First-principles data

r²SCAN gives a (001) film of MnBiSe2Br (about 13 Å thick, with In for the outermost Bi) a net magnetic moment μ of 0.80 μ_B/atom. SG4 predicts that a neutral In antisite on the Mg site (InMg) (site 4 of 4) in tetragonal Sr-Mg-In compound Sr₂Mg₅In₃ in P4̄m2 (simulation box of 30 atoms) has a DOS within ~0.4 eV of EF of 0.458 states/eV per atom. GGA-PBEsol predicts that orthorhombic palladium platinum nickel boride PdPtNi₆B₄ in Amm2 has an E_form of -0.26 eV per atom. HSE12s predicts that a (110) slab of cubic lithium copper silicide LiCu₂Si in Fm3̄m (film thickness 4.0 Å) has an electron work function of 3.51 eV. HSE predicts that Ga replacing Cd (GaCd) in tetragonal rubidium strontium cadmium arsenide Rb₂SrCdAs₂ in P4̄m2 (substitution level 1/4) (remark: doubtful: it includes the strain energy of another functional's geometry) has an energy of substitution of 0.86 eV. r2SCAN+SOC gives orthorhombic ordered Mo₀.₅W₀.₅Te₂ in Pmn2₁ (remark: doubtful: it includes the strain energy of another functional's geometry) a ΔE_mix vs. P21/m MoTe₂ and P21/m WTe₂ of -0.527 meV atom⁻¹. MACE-MPA-0 (machine-learned potential) gives Sn11Si in C2 a G_Hill of 10.61 GPa, a polycrystalline Young's modulus (Hill) of 28.40 GPa, a frequency of the highest optical mode at Γ in the computed cell of 258.8 cm-1, an enthalpy of mixing ΔH_mix with respect to pure P43212 silicon and P43212 tin of 32.34 meV atom⁻¹, a VRH Poisson's ratio of 0.338 and an empirical Vickers hardness estimate of 1.603 GPa. r²SCAN predicts that Mg substituting for In (site 3 of 5) in Ca3In12Sn in P4/mmm (1 in 24) has an energy of substitution of 0.17 eV. N12 predicts that a neutral Ir interstitial (Irᵢ) in orthorhombic Mg-La-Ir-Cu compound Mg₄La₂IrCu in Amm2 (simulation box of 24 atoms) has a DOS within ~0.4 eV of EF of 0.593 states/eV per atom. HSE gives a (100) slab of monoclinic Nb-Ga-Sn compound Nb₅GaSn₂ in C2/c (film thickness 10.6 Å) a calculated electronic band gap of 0.00 eV. Measurements on bulk Nb5GaSn2 (I4/mcm) find a band gap of 0 eV (a metal, no gap). r²SCAN predicts that a (101̄0) slab of Sr-La-Cu compound SrLa₂Cu₆ (~13 Å thick ({11-20} of the parent hexagonal lattice), outermost Cu replaced by Li) has a DOS within ~0.2 eV of EF of 0.693 states/eV per atom, a spin polarisation of the electronic states near the Fermi level of 5.25 % and a largest single-site spin moment (m_max) of 0.189 μB. MACE-MPA-0 (machine-learned potential) gives tetragonal Ge₂C in I4₁/amd (remark: doubtful: it relaxed to a cell whose proportions differ from the given one's by over 8%) a cell volume per atom of 15.1 Å³/atom. HSE predicts that the (110) surface of Hf3TaNi2 in Fmm2 (8.8 Å film) has a calculated electronic band gap of 0.00 eV. GGA-PBEsol gives orthorhombic potassium sodium iron oxide K₂NaFeO₃ in Cmme a largest single-site spin moment (m_max) of 3.352 μB. GGA-PBEsol gives LaY2PS2 in P1 a DOS within ~0.4 eV of EF of 0.386 states/eV per atom and a ΔE_mix vs. C2/m Y₃PS₂ and C2/m La₃PS₂ of 17.39 meV atom⁻¹. GGA-PBEsol gives A-gadolinium oxide a largest single-site spin moment (m_max) of 6.839 μB.